Calculated properties

According to PBEsol, Ni2Co3Fe3 in Pmmm, No. 47 (remark: doubtful) has a spin polarisation near the Fermi level of -58.43 %. According to PBEsol, In2PAs in P-4m2, No. 115 (+1.5% strain applied along the [001] axis) has a mean lateral strain ε_lat of -0.498 %. Experiment gives SnSe2 (P-3m1) a volume of 25.64 Å³/atom (diffraction). At the SCAN level, tin(IV) selenide (SnSe2) in P42/mnm, No. 136 shows a cell volume per atom of 28 Å3/atom. At the PBE level, Al2GaInSb4 in P1, No. 1 (P1 ordered phase, 58% dissimilar pairs) shows a conduction-band effective mass of 0.04 mₑ. At the PBEsol level, CPb3 in Pm shows a calculated E_gap of 0.0 eV. Experimentally, unstrained BAs (cubic (zinc blende), F-43m) has a band gap of 1.82 eV (single crystal, 300 K, UV-visible absorption). According to LDA, wurtzite boron arsenide in P63mc, No. 186 ((0001) in-plane biaxial strain of +2.4%, no out-of-plane cell relaxation) has a calculated E_gap of 1.0 eV. According to PBE, Ga3In2P5 in C2, No. 5 has a crystal density of 4.298 g/cm3, an average nearest-neighbor distance of 2.425 angstrom, an a of 12.67 angstrom, a unit-cell edge length b of 5.689 angstrom, a c lattice constant of 8.963 angstrom and a conventional unit cell angle β of 134.7 °. At the LAK level, shandite-type Sn2Ni3S2 (pressure: 15 GPa) shows an electronic density of states near the Fermi level (within about 0.2 eV) of 0.349 states/eV per atom. At the rSCAN level, CuNi in P-6m2, No. 187 shows a D(E_F) of 0.731 states/eV per atom and an average band velocity magnitude at E_F of 4.012 10⁵ m/s. According to PBE, VNaKF6 in F-43m, No. 216 has an electronic density of states near the Fermi level (within about 0.2 eV) of 0.821 states/eV per atom, a spin polarisation near the Fermi level of 100 % and a largest local spin magnetic moment μ_spin of 0.961 μ_B. According to PBEsol, TiHfGe2 in Pmma, No. 51 has a formation energy of -0.5 eV per atom. At the GFN1-xTB (tight binding) level, AlGa2PAs2 in P3m1, No. 156 (+2.4% strain applied along the [0001] axis) shows a cell volume per atom of 23 Å3/atom. In experiments on AuZn (Pm-3m), the bulk modulus is 138.4 GPa (single crystal, from measured elastic constants). At the PBEsol level, B2 AuZn in Pm-3m shows a bulk modulus of 143 GPa. At the PET-OMAD-S (machine-learned potential) level, Pt2Mo-type Ni2V in Immm, No. 71 (uniaxial strain ∥ [100]: +2%, transverse dimensions constant) (remark: without LO-TO splitting) shows a highest Γ-point phonon frequency of 267 cm⁻¹. Measurements on PVO4 (Cmcm) find a = 5.232, b = 7.774, c = 6.285 Å (diffraction, on the paper's own axes). At the r²SCAN level, orthorhombic PVO4 in Cmcm, No. 63 (FM spin arrangement) shows an a of 5.225 angstrom, a unit-cell edge length b of 7.790 angstrom, a c lattice constant of 6.340 angstrom, a crystal density of 3.755 g/cm3 and an average nearest-neighbor distance of 1.599 angstrom. At the PBE level, Ba2Pd7Hg3O14 in C2/m (+2.4% uniaxial strain along [001]) shows an a of 10.67 angstrom, a unit-cell edge length b of 6.344 angstrom, a c lattice constant of 11.24 angstrom, a crystal density of 8.058 g/cm3, an average nearest-neighbor distance of 2.097 angstrom and a smallest first-neighbour distance of mercury of 2.067 angstrom.